Simulation summary

With DFT-PBEsol, we obtain for monoclinic HgCd₂BeMg₂Te₆ (Pm) an average volume per atom of 31.7 Å³/atom.
With hybrid DFT (HSE06), we obtain for rhombohedral Ni₇Ta₆ (R-3m) an average volume per atom of 13.6 Å³/atom.
With DFT-PBEsol, we obtain for rhombohedral CuAuO₂ (R-3m) an average volume per atom of 14.0 Å³/atom.
Calculations on monoclinic SnGeSe₂ (C2/m) (uniaxial strain ε = +2% along [0001]) with DFT (r2SCAN) yield an average volume per atom of 24.8 Å³/atom.
When C2H8ClN5O (P-1) at ambient pressure is measured, the volume is 9.67 Å³/atom (120 K, diffraction). With r²SCAN+D3(BJ), we obtain for triclinic C₂H₈ClN₅O (P-1) (at 2 gigapascals) an average volume per atom of 8.5 Å³/atom.
With hybrid DFT (HSE06), we obtain for tetragonal AlAuSc₂ (P4/mmm) an average volume per atom of 19.6 Å³/atom.
With DFT-PBEsol, we obtain for monoclinic In₂CuAgS₄ (C2) an average volume per atom of 22.3 Å³/atom.
With DFT-PBEsol, we obtain for monoclinic CoScBC (Pm) (Pm configuration, 100% heteroatomic pairs) an average volume per atom of 10.7 Å³/atom.
With MACE-MPA-0 (machine-learned potential), we obtain for orthorhombic Y₄AsSb₃ (Cmmm) an average volume per atom of 28.8 Å³/atom.
Calculations on monoclinic ScAlGe₂O₇ (C2) with DFT (r2SCAN) yield an average volume per atom of 11.3 Å³/atom.
Calculations on monoclinic V₂Ti₂C₃ (C2/m) (ε_biax = -0.75% in the (001) plane) with DFT-PBEsol yield an average volume per atom of 10.4 Å³/atom.
Experimentally, SnS (Pnma) has a volume of 24.54 Å³/atom (diffraction). With MACE-MPA-0 (machine-learned potential), we obtain for hexagonal SnS (P6₃/mmc) an average volume per atom of 25.4 Å³/atom.
With DFT (r2SCAN), we obtain for tetragonal La₄PSe₃ (I4/mmm) an average volume per atom of 28.3 Å³/atom.
Experiment gives Pd (Fm-3m) a volume of 14.71 Å³/atom (diffraction). Calculations on dhcp Pd with PET-MAD-S 1.6 (machine-learned potential) yield an average volume per atom of 14.9 Å³/atom.
With PET-MAD-S 1.6 (machine-learned potential), we obtain for monoclinic Mg₂Ge₂P₃As (C2) an average volume per atom of 22.8 Å³/atom.
Experiment gives Cu2O (Pn-3m) a volume of 12.97 Å³/atom (diffraction). With DFT-PBEsol, we obtain for cuprite (Cu₂O) an average volume per atom of 12.5 Å³/atom.